Simulation summary

Ge3AsP2 (space group C2/m, monoclinic) was studied in r²SCAN+rVV10, where its ΔHf equals 0.0 eV atom⁻¹.

Within AMSET (on r²SCAN's bands), CaSnO3 (space group Pnma, orthorhombic) is found to have a μn (photodiode) of 70.0 cm2/V·s and a μh (photodiode) of 3.2 cm2/V·s.

Within GGA-PBEsol, Ba6Bi3O (space group Cmc2_1, orthorhombic) is found to have a magnetization M of 0.0 μB/atom.

Ru2GeP (space group P2_1/c, monoclinic) was studied in isotropic Eliashberg theory in r²SCAN, where its isotropic Eliashberg Tc equals 0.0 K.

Within r²SCAN+rVV10, FeHfI6 (space group P-31c, trigonal) is found to have a computed bandgap energy of 0.9 eV.

Within r²SCAN+rVV10, Sc4Rh (space group I4/m, tetragonal) is found to have a modulus of rigidity of 26 GPa and a Young's modulus of elasticity of 70 GPa.

Ba6Rh2Ag (space group C2/m, monoclinic) was studied in r²SCAN+rVV10 (remark: the magnetic order is undecided), where its magnetization M equals 0.0 μB/atom.

Within the Bethe-Salpeter equation for an X-ray absorption spectrum (on r²SCAN's bands), PbZrO4 (space group I41/a) is found to have a BSE-calculated cross-section σ at the first peak of the oxygen K-edge NEXAFS spectrum of 1.55 Mb.

Within r²SCAN, ZrNb2C3 (space group P-3m1, trigonal) is found to have a width of the photon-energy interval showing hyperbolic behaviour of 0.00 eV, a C* of 8, a L* colour parameter of 63, an a* (+ red, − green) of 8, a b* component in CIE L*a*b* color space of -2 and a smallest eigenvalue of the plasma frequency tensor of 5.23 eV.

Within GGA-PBEsol, Ti2NbBi (space group P4/mmm, tetragonal) is found to have a resistivity of a square wire of width 8 nm at 300 K of 30.9 μΩ cm.

NaCl-type YSe was studied in isotropic Eliashberg theory in r²SCAN, where its superconducting critical temperature Tc (isotropic Migdal–Eliashberg, r2SCAN, with any spin–orbit coupling correction) equals 6.2 K.

Within Boltzmann equation in the hybrid HSE06, Hf2(CN2)N2 (space group P-3m1, trigonal) (temperature: 300) is found to have a mean phonon thermal conductivity at 300 K from Boltzmann transport with the HSE06 hybrid functional of 3.36 W m-1 K-1, a HSE06-BTE phonon thermal conductivity at 300 K, minimised over all directions of 3.31 W m-1 K-1, a lattice thermal conductivity anisotropy ratio κ_max/κ_min at 300 K (BTE, HSE06) of 1.02, an average fractional linewidth Γ/ω at T = 300 K from the HSE06 phonon BTE of 4.29 % and a κC/(κP + κC) at 300 K (phonon BTE, HSE06) of 8.65 %.

Within r²SCAN, Ag2AsSe3 (space group Imm2, orthorhombic) is found to have a modulus of rigidity of 9 GPa and a Young's modulus of elasticity of 24 GPa.

Tl2P2S6 (space group Immm, orthorhombic) was studied in r²SCAN+rVV10, where its ΔHf equals -0.4 eV atom⁻¹.

NdMn2Si2 (space group I4/mmm) was studied in r²SCAN, with independent particles, where its optical constant k of the film at 193 nm equals 2.06, its optical constant n of the film at a wavelength of 193 nm equals 1.74 and its absorber thickness for OD = 3 at λ = 193 nm equals 52 nm.

MgP2 (space group C2/m, monoclinic) was studied in r²SCAN+rVV10, where its B0 equals 48 GPa.

Within r²SCAN+rVV10, the (20-1) surface of Na6GaGe2 (space group C2/m) (remark: perhaps lowered by a distortion) is found to have an E_surf of 0.2 J m⁻².

SrSiN2 (space group P21/c) was studied in r²SCAN, where its magnetization M equals 0.0 μB/atom.

La5S4Br (space group R-3m, rhombohedral) was studied in rev-vdW-DF2, where its average volume per atom equals 26 Å³ per atom.

Within r²SCAN, the (001) facet of Nb2O5 (space group C2, monoclinic) is found to have an E_surf of 0.4 J m⁻².

Within AMSET (on r²SCAN's bands), β-GeS2 (space group P2_1/c, monoclinic) is found to have a μn (photodiode) of 21.1 cm2/V·s and a μh (photodiode) of 4.2 cm2/V·s.

Ag2CdSiSe3S (space group Cm, monoclinic) was studied in r²SCAN, where its r2SCAN electronic dielectric constant equals 6.81.

Within r²SCAN+rVV10, Ag2MgSiSe4 (space group Pc, monoclinic) is found to have an average volume per atom of 25 Å³ per atom.

double perovskite Sr2CuTeO6 was studied in HSE, where its highest Γ-point phonon frequency without LO–TO splitting (HSE06) equals 761 cm-1, its IR intensity of the strongest mode (HSE06) equals 1939 km/mol per formula unit, its volume-normalised total infrared band strength at the HSE06 level equals 53.05 km/mol per Å³ and its HSE06 intensity of the strongest IR band as a share of the total IR intensity equals 29 %. In experiments on Sr2CuTeO6 (I4/m), the highest zone-centre phonon is 750.6 cm⁻¹ (polycrystal, 295 K, Raman).